CdPbSeTe (R3m) was studied in PBE, where its cell parameter a equals 4.364 angstrom and its cell parameter along the c axis equals 21.29 angstrom. Ir at the Rh position (9-fold site) in hexagonal Rh₂Al₅ (P6₃/mmc) (1 out of 8) was studied in PBEsol, where its cell parameter a equals 7.895 angstrom, its cell parameter along the c axis equals 7.830 angstrom, its ⟨dNN⟩ (dopant site, 9-fold coordination) equals 2.527 angstrom and its volumetric strain based on volume per atom equals 0.410 %. Within r2SCAN, cubic Cs₃AlF₆ is found to have a cell parameter a of 9.265 angstrom. Experimentally, Cs3AlF6 (Fm-3m) has a = 9.323 Å (diffraction). Within PBE, F at the O position in cubic WO₃ (1 out of 24) is found to have a cell parameter a of 3.826 angstrom, a ⟨dNN⟩ (dopant site, 2-fold coordination) of 2.011 angstrom and a volumetric strain based on volume per atom of 0.385 %.